{"compound": "Zr5Pb3", "space_group": "P63/mcm", "measured": "a = 8.529, c = 5.852 Å (diffraction)", "method": "r²SCAN", "unit-cell parameter c [Å]": 5.865}
{"compound": "K3B6O10Br", "space_group": "No. 160", "measured": "a = 10.115, c = 8.859 Å (single crystal)", "method": "r²SCAN", "unit-cell parameter c [Å]": 8.856}
{"compound": "chalcopyrite AIS", "measured": "a = 5.828, c = 11.19 Å (chalcopyrite, 298 K, low-temperature form)", "method": "r²SCAN", "unit-cell parameter c [Å]": 11.339}
{"compound": "Pb3Sc5", "space_group": "No. 193", "measured": "a = 8.467, c = 6.158 Å (diffraction)", "method": "GGA-PBE", "unit-cell parameter c [Å]": 6.197}